Compound, Symmetry, Case, Functional, Mean atomic volume [Å^3/atom], measured
Sc5Al2N7, R-3m, -, GGA-PBEsol, 10.3, -
tetragonal Ti₃Ta₃C₄N₂, P4mm, -, r²SCAN+SOC, 10.5, -
cubic NaMoTl₂F₆, Fm3̄m, +2% biaxial strain in the (111) plane, HSE06 hybrid DFT, 16.9, unstrained NaMoTl2F6 (Fm-3m): volume = 16.17 Å³/atom (diffraction)
triclinic SbI₃Br₂Cl₆, P1̄, at 1.5 GPa, rVV10, 29.6, -
trigonal BaSrPd₂P₂, P3̄m1, -, r2SCAN meta-GGA, 23.2, -
SnGe5Si2, Pmm2, -, GFN1-xTB (tight binding), 24.6, -
Mo2Ag2Cu, I4mm, at 8 GPa, r²SCAN+SOC, 14.6, -
rhombohedral ordered In₁.₅Al₀.₅S₃, R3, -, PBEsol+D3, 20.2, -
CdGaAlSeS2Te, P1, -, vdW-DF3-opt2, 25.6, -
MgCdSe2, P-4m2, -, vdW-DF-cx, 27.4, -
tetragonal Cu₂CaSiS₄, I4̄2m, -, r2SCAN meta-GGA, 19.5, -
ScPt2Zn, I4/mmm, -, vdW-DF3-opt1, 15.4, -